PBE gives ordered Ga0.2Al0.8P (Imm2, #44) (-1% [010] uniaxial strain) a mh* (harmonic average over directions) of 0.321 m₀, a strain energy Es of 0.830 meV/atom and an axial stress under uniaxial loading (tensile positive) of -1.277 GPa.

PBE predicts that spinel Co3S4 (shear strain of +1.2% between the [110] and [001] directions) has an electronic density of states near the Fermi level (within about 0.4 eV) of 0.663 states/eV per atom, a strain energy Es of 0.322 meV/atom and a tangential stress of 0.619 GPa.

PBE+D3(BJ) gives tetragonal GeO2 a heat of formation of -1.66 eV atom⁻¹. As measured, it has a formation enthalpy of -580.1 kJ/mol (298.15 K).

PBE gives ordered Mg0.2Zn0.8O (R-3m, #166) (shear strain of +2.25% between the [0001] and [11-20] directions) an electron effective mass of 0.20 m₀.

SCAN predicts that AlB3N4 (P-4m2) (-3% biaxial strain in the (110) plane) has a mh* (harmonic average over directions) of 0.774 m₀, a strain energy Es of 28.55 meV/atom and an average in-plane stress (σxx + σyy)/2 (tensile > 0) of -22.94 GPa.

LDA gives Ba1 O2 S1 Ti1 (Pm, #6) a low-frequency dielectric constant of 24.9.

PBEsol predicts that Mo1 N2 V1 (P-6m2, #187) has a cell volume per atom of 9.1 A^3/atom.

r2SCAN+D3(BJ)-ATM gives a 2D sheet of ordered Zr0.5Ti0.5Te2 (remark: without LO-TO splitting) a highest optical phonon frequency at Γ of 253 1/cm.